DFT results

Formula; Symmetry; Case; experiment; Method; Remark; Result
cubic AlLiK₂H₆; Fm3̄m, No. 225; -; -; HSE06; -; computed band gap 3.52 eV
white tin (Sn); -; +2.4% biaxial strain parallel to (100); unstrained Sn (I41/amd): volume = 27.06 Å³/atom (298 K, diffraction); r²SCAN; -; volume 28.0 Å³ per atom
orthorhombic NiRhSr; Imma, No. 74; -; -; r²SCAN+rVV10; -; volume 17.5 Å³ per atom
BaHfSe3; P-1; -; -; optPBE-vdW; doubtful: the gap is so narrow that the bands may be inverted; hole mass (harmonic mean over directions) 0.332 m_e